First-principles data

| compound | space group | case | expt. | method | mean atomic volume [Å³/atom] |
|---|---|---|---|---|---|
| Ga5PSb4 | No. 82 | - | - | vdW-DF-cx | 27.4 |
| LaAuSn | No. 186 | - | - | r²SCAN | 26.4 |
| CsGeO6I | No. 149 | - | - | PBEsol+D3(BJ) | 16.4 |
| germanium(IV) sulfide | No. 43 | +0.8% uniaxial strain along [010] | unstrained GeS2 (Fdd2): volume = 24.82 Å³/atom (diffraction) | HSE12s | 28.8 |
| V3B4 | No. 71 | +1% uniaxial strain along [100] | unstrained V3B4 (Immm): volume = 8.62 Å³/atom (295 K, diffraction) | GGA-PBEsol | 8.4 |
| Ca3Zr2TiN6 | No. 12 | - | - | HSEsol+SOC | 12.4 |
| Rb2LiIrBr6 | No. 164 | - | - | HSE | 31.6 |
| 1T-niobium(IV) telluride | - | +0.75% uniaxial strain along [11-20] | unstrained NbTe2 (C2/m): volume = 26.20 Å³/atom (diffraction) | optB86b-vdW | 26.5 |
| SiGe | No. 187 | -0.5% biaxial strain in the (0001) plane | - | r²SCAN | 21.1 |
| SrBi2O4 | C2/m | -1.5% biaxial strain in the (100) plane | - | r²SCAN+D3(BJ) | 17.6 |
| hafnium titanate | No. 26 | - | - | GGA-PBEsol | 18.3 |
| Zn6Te5O | No. 6 | - | - | r²SCAN | 25.4 |
| Ti4Bi2Sb5As | Amm2 | -2.4% biaxial strain in the (010) plane | - | GGA-PBEsol | 20.4 |
| alpha-titanium(III) bromide | - | - | volume = 28.21 Å³/atom (diffraction) | HSE06+D3(BJ) | 27.2 |
| CoPtCu | No. 129 | - | - | r²SCAN | 12.7 |
| CdHgZn6Te8 | No. 156 | - | - | PET-MAD-S 1.6 (machine-learned potential) | 30.2 |